DFT results

At the DFT-r2SCAN level, Ag shows a bulk modulus B_0 of 103 GPa. When it is measured, the bulk modulus is 104 GPa (single crystal, 300 K, ultrasonic pulse-echo).
According to DFT (LDA), ordered Hf0.75Zr0.25N (C2/m) (C2/m ordering, 46% unlike pairs) (remark: doubtful: it includes the strain energy of another functional's geometry) has a configurational energy relative to the ordered C2/m structure containing 42% unlike pairs of 2.365 meV atom⁻¹.
According to DFT-r2SCAN, Cr2Cl5 (C2/c) has a largest on-site spin moment of 3.355 Bohr magnetons.
At the DFT-r2SCAN level, RhPt (R-3m) ((0001) in-plane biaxial strain of -0.8%) shows a near-Fermi-level density of states (DOS, window half-width ≈ 0.2 eV) of 1.632 states/eV per atom, an average v_F of 4.385 10⁵ m/s, a strain energy of 2.806 meV atom⁻¹ and a mean in-plane normal stress in the tension-positive convention of -3.703 GPa.
At the WC level, YGaN2 (R-3m) shows a m_e* of 0.40 m₀.
At the MACE-MPA-0 (machine-learned potential) level, VTi3Si4 (Pmmm) ((001) in-plane biaxial strain of +0.5%) shows a strain energy of 0.348 meV atom⁻¹ and a mean in-plane normal stress in the tension-positive convention of 0.789 GPa.
According to DFT-r2SCAN, cubic BaFeO3 (FM) has a net magnetic moment μ of 0.80 Bohr magnetons per atom. In the lab, BaFeO3 (cubic perovskite, Pm-3m) shows a saturation moment per atom of 0.7 μB (powder, in a saturating field, magnetisation).
According to DFT (LDA), Sc2AlN3 (C2/m) (remark: doubtful: it includes the strain energy of another functional's geometry) has an enthalpy of formation of -2.06 eV atom⁻¹.
According to DFT-PBE, Pt2NiCuAl4 (Amm2) (+3% shear strain between [001] and [010]) has an average nearest-neighbor distance of 2.563 Å, a min. Pt–1NN distance of 2.597 Å and a longest center-to-vertex distance in the Pt coordination polyhedron of 3.087 Å.
According to PET-OMAD-S (machine-learned potential), HfNbSiGe (Pmm2) has a cell volume per atom of 17.0 Å³ per atom.
At the DFT-PBEsol level, Mg6N2PSb (P4/mmm) shows an elastic tensor component C13 of 47.41 GPa, an elastic tensor component C33 of 170.8 GPa and an elastic tensor component C44 of 76.44 GPa.
At the DFT (LDA) level, TaNbVN3 (P-6m2) (P-6m2 ordering, 14% unlike pairs) shows a cell volume per atom of 9.8 Å³ per atom.
At the SevenNet-0 (machine-learned potential) level, NaLaTi2O6 (Amm2) shows a cell volume per atom of 12.0 Å³ per atom.
At the PET-OMAD-S+D3(BJ) (machine-learned potential) level, CsPbCl3 (Pnma) shows a cell volume per atom of 30.6 Å³ per atom. When CsPbCl3 (Pm-3m) is measured, the volume is 35.22 Å³/atom (diffraction).
According to DFT-PBEsol, a nanosheet of In2Te3 (isotropic in-plane strain of -2%) has a near-Fermi-level density of states (DOS, window half-width ≈ 0.2 eV) of 0.395 states/eV per atom and a mean normal membrane stress (tension positive) of -1.911 N/m.
According to DFT (LDA), Rb4NCl (C2/m) ((001) in-plane biaxial strain of -2.4%) (remark: doubtful: it relaxed to a cell whose proportions differ from the given one's by over 8%) has a cell volume per atom of 38.3 Å³ per atom.
At the DFT-PBEsol level, ZrGeSi4N8 (Pm) shows a lowest Γ-point phonon frequency excluding acoustic modes (imaginary reported as negative) of 65.58 1/cm, a mean high-frequency relative permittivity of 5.152 and a static refractive index n(0) averaged over directions of 2.270.
According to DFT-PBE, phase III KNO3 (+2% strain applied along the [1-100] axis) has a length of lattice vector a of 5.597 Å, a c-axis length of 9.350 Å, a density of 2.013 g/cc, an average nearest-neighbor distance of 1.586 Å, a min. N–1NN distance of 1.269 Å and a longest center-to-vertex distance in the N coordination polyhedron of 1.272 Å. As measured, unstrained KNO3 (R3m) has a = 5.487, c = 9.156 Å (diffraction). As measured, unstrained KNO3 (niter, orthorhombic, Pnma) has a density of 2.1 g/cm³.
At the DFT-PBEsol level, Al2Ga4P3As3 (P1) (-2% strain applied along the [010] axis) shows a theoretical min. direct gap of 1.294 eV.
According to PET-MAD-S 1.6 (machine-learned potential), Pb3Si (R3m) has a Voigt–Reuss–Hill shear modulus of 13.54 GPa, a Hill-averaged Young's modulus of 36.34 GPa, an elastic tensor component C11 of 56.86 GPa, an elastic tensor component C12 of 30.47 GPa, an elastic tensor component C13 of 26.78 GPa and an elastic tensor component C33 of 63.70 GPa.
According to DFT-PBEsol, cubic BAs ((001) in-plane biaxial strain of -2.4%) (remark: without LO-TO splitting) has a highest Γ-point phonon frequency of 720 1/cm. In experiments on unstrained BAs (zinc blende, F-43m), the highest zone-centre phonon is 698 cm⁻¹ (single crystal, 294 K, Raman spectroscopy).
According to DFT-PBE, PbZrO3 (P4mm) (on the lattice of PbTiO3) has a theoretical bandgap energy of 2.15 eV.
At the PBE+U level, ilmenite-type MnSnO3 (remark: not the ground state) shows a largest on-site spin moment of 4.515 Bohr magnetons.
At the DFT-PBEsol level, pyrite-type MgTe2 shows a lowest Γ-point phonon frequency excluding acoustic modes (imaginary reported as negative) of 52.87 1/cm and an extraordinary minus ordinary refractive index of 0.000.